PbTe (lead telluride) [Pm-3m] / GGA-PBEsol / volume 30 Å³/atom; vs experiment: PbTe (Fm-3m): volume = 33.60 Å³/atom (diffraction)
In2PbCl2Br2 [C2/m] / LDA / hole mass (harmonic mean over directions) 0.654 m_e
FeCo3Pd [P-1] / GGA-PBEsol / net magnetic moment 1.6 μB/atom
WVS2Te2 [P-6m2], spins ferromagnetic / rev-vdW-DF2 / net magnetic moment 0.1 μB/atom
ReW3Se7Te [P3m1] / HSE06+D3(BJ) / formation energy -0.5 eV/atom
MgMnTeO6 [P312] / PET-OMat-S (machine-learned potential) (remark: not the ground state) / lowest optical phonon at the zone centre (negative if imaginary) 182.1 cm⁻¹
CuSn2As3 [Cc] / PET-OMAD-S (machine-learned potential) / bulk modulus 60 GPa
RhRu7 [Fm-3m] / r2SCAN+rVV10 / formation energy 0.1 eV/atom
YNi2In [P6_3/mmc] / r²SCAN / volume 18 Å³/atom
SnPb7Se4Te4 [Pm], -2.4% biaxial strain in the (010) plane / HSE / computed band gap 0.4 eV
Zr9Pd11 [I4/m], at 8 GPa / r²SCAN / lattice constant a 10.22 Å / lattice constant c 6.720 Å / density 9.427 g/cm³ / mean distance to the nearest neighbour 2.735 Å / shortest distance from Pd to its first shell of neighbours 2.702 Å / longest distance from Pd to its first shell of neighbours 3.360 Å; vs experiment: Zr9Pd11 (I4/m) at ambient pressure: a = 10.31, c = 6.94 Å
Co3Si [P6_3/mmc], -1.5% uniaxial strain along [1-100] / HSE / volume 10 Å³/atom